DFT results

compound & symmetry & case & functional & remark & result & experiment \\
\hline
Ca4N2S & Cmcm & (130) surface & r2SCAN+rVV10 & - & depth of the conduction band minimum below the vacuum level in semilocal DFT 1.91 eV; ionisation potential from a semi-local functional 3.25 eV & - \\
Y5Ru2 & No. 15 & (100)-oriented surface & r²SCAN & - & workfunction 2.57 eV & - \\
Sn3Se3S & No. 11 & - & r2SCAN+rVV10 & - & shear modulus G 19 GPa; Young's modulus E 47 GPa & - \\
Ba3MgRu2O9 & No. 194 & (10-10)-oriented surface & RPBE & - & ΔE_H (RPBE) -0.63 eV; E_ads of CH3 (RPBE) 0.72 eV; RPBE adsorption energy difference ΔE_H − ΔE_CH3 -1.35 eV & - \\
Y5Nb2O12 & No. 2 & (012)-oriented surface & r²SCAN & may be polar & surface energy per unit area 1.15 J/m^2 & - \\
Mg3WO6 & R-3 & - & DD-RSH-CAM with spin-orbit coupling & - & calculated difference between the lowest direct and fundamental band gaps (E_dir − E_g) in DD-RSH-CAM 0.12 eV & - \\
BaRh2In5 & No. 71 & - & r²SCAN & - & magnetic moment per atom 0.00 Bohr magnetons per atom & - \\
Hf3Te4 & No. 176 & - & r²SCAN & - & magnetic moment per atom 0.00 Bohr magnetons per atom & - \\
CuIn3As2Se2 & No. 115 & - & r²SCAN & - & bulk modulus B 59 GPa & - \\
Rh7Ga & No. 225 & - & r²SCAN & - & bulk modulus B 263 GPa & - \\
Sr23YZr4O32 & No. 65 & - & r2SCAN0 & - & crystallographic density D_x 4.83 g cm⁻³; formation energy with respect to competing phases 48 meV atom⁻¹ & - \\
Ga2SnO4 & No. 40 & - & r²SCAN & - & bulk modulus B 61 GPa & - \\
Mg3CdS4 & P-43m & - & r2SCAN+rVV10 & - & shear modulus G 19 GPa; Young's modulus E 52 GPa & - \\
Hg2CdSeS2 & No. 36 & - & HSE06+D3 & - & calculated energy gap 0.88 eV & - \\
Cu3SbSe4 & No. 215 & - & r²SCAN & - & shear modulus G 21 GPa; Young's modulus E 58 GPa & Cu3SbSe4 (I-42m): shear modulus 19 GPa (298 K), Young's modulus 53 GPa (298 K) \\
Fe3Al2Si3 & No. 2 & interstitial H (H_i) & r²SCAN & - & single-atom hydrogen binding energy in the host -0.75 eV; relaxation volume of one H interstitial 3.7 Å^3; net cell magnetic moment change ΔM for one added H atom 1 μ_B & - \\
Cd3Zn12VSe16 & No. 160 & (10-11)-oriented surface & r²SCAN & - & surface energy per unit area 0.38 J/m^2 & - \\
LuInO3 & No. 185 & - & a search for hops corrected in HSE06 (with a learned potential, which alone relaxed some or all structures) & - & lowest barrier to long-range interstitial H migration with the HSE06 hybrid functional 0.603 eV & - \\
CaLu2O4 & No. 63 & - & HSE06 & - & calculated energy gap 4.76 eV & - \\
Ag2OsBr6 & R-3 & - & HSE06 & - & calculated energy gap 1.17 eV & - \\
CsLiTeO4 & I-4 & - & HSE06 & - & calculated energy gap 4.91 eV & - \\
CuV5O12 & No. 5 & - & r2SCAN+U & - & magnetic moment per atom 0.11 Bohr magnetons per atom & - \\
Ca4IrO6 & No. 167 & - & r2SCAN+rVV10 & the magnetic order is undecided & max. atomic moment 0.45 μ_B; saturation magnetic polarisation J_s 0.08 T; magnetic energy difference ΔE = E_other − E_FM (lowest-energy other order) 4 meV per magnetic atom & ordered moment 0.42 μB (for Ir, 4 K, neutron powder diffraction) \\
NdZnGe & No. 194 & - & r²SCAN & - & volume 21.8 Å³ per atom & - \\